Simulation summary

When Nb₈Ti intermetallic (space group I4/mmm) (biaxially strained by -2.4% in the (100) plane) is calculated with PET-OMat-S (machine-learned potential), the strain energy is 12.12 meV atom⁻¹ and the mean biaxial stress (tension positive) is -4.670 GPa.
When AsF₄ (space group P1) is calculated with r2SCAN+D3(BJ), the unit-cell parameter a is 4.704 angstrom, the cell parameter along the b axis is 4.734 angstrom, the c lattice constant is 6.739 angstrom, the crystallographic density D_x is 3.682 g/cm3, the average nearest-neighbor distance ⟨d_NN⟩ is 1.740 angstrom and the shortest As–neighbor distance in the first coordination shell is 1.713 angstrom.
We ran PBEsol on CuSbF₆ (space group R3̄) and found that its unit-cell parameter a is 5.670 angstrom, its c lattice constant is 13.93 angstrom, its crystallographic density D_x is 3.845 g/cm3 and its average nearest-neighbor distance ⟨d_NN⟩ is 1.981 angstrom. As measured, it has a = 5.304, c = 14.53 Å (single crystal, single-crystal XRD).
We ran HSE06 on Ba₃ZrTiRuO₉ (space group Amm2) and found that its DOS within ~0.4 eV of E_F is 0.057 states/eV per atom, its spin polarization near the Fermi level is -99.98 % and its largest on-site spin moment is 1.283 Bohr magnetons.
We ran EAM (force field) on Ta3Pt2 (space group I4/mmm) (remark: doubtful: it relaxed to a cell whose proportions differ from the given one's by over 8%) and found that its incompressibility is 192 GPa.
We ran LDA on Co₃Si (cobalt silicide) (space group Pm3̄m) and found that its DOS within ~0.2 eV of E_F is 1.587 states/eV per atom, its mean Fermi speed is 1.722 10⁵ m/s, its spin polarization near the Fermi level is -32.96 % and its largest on-site spin moment is 0.411 Bohr magnetons.
When MnCo3 (space group P63/mmc) (+2% biaxial strain in the (0001) plane, other dimensions held) is calculated with r2SCAN, the total magnetic moment per atom is 2.3 μB per atom. Experimentally, unstrained Co0.75Mn0.25 (alloy, Fm-3m) has a saturation moment per atom of 0.5 μB (magnetisation).
When BaTiAs₂O₈ (space group P3̄) is calculated with HSE06, the calculated min. direct gap is 4.648 eV and the median optical transition energy is 9.860 eV.
We ran r2SCAN+D3(BJ) on SnZr₃S₄Se₄ (space group P3m1) and found that its crystallographic density D_x is 4.723 g/cm3, its average nearest-neighbor distance ⟨d_NN⟩ is 2.586 angstrom, its unit-cell parameter a is 7.493 angstrom, its c lattice constant is 6.049 angstrom and its avg. NN distance at the Sn site (6 neighbors) is 2.654 angstrom.
We ran r2SCAN on Sr₂TiRuO₆ (strontium titanium ruthenium oxide) (space group I4/mmm) and found that its total magnetic moment per atom is 0.2 μB per atom.
We ran PBEsol on inverse spinel Mg₂TiO₄ (space group Imma) (biaxially strained by -1.5% in the (001) plane) and found that its conduction-band effective mass is 1.33 m₀.
When Ta₃W₃Ru₂ intermetallic (space group Immm) is calculated with MACE-MPA-0 (machine-learned potential), the lowest zone-center optical phonon frequency (negative if imaginary) is 55.82 cm^-1.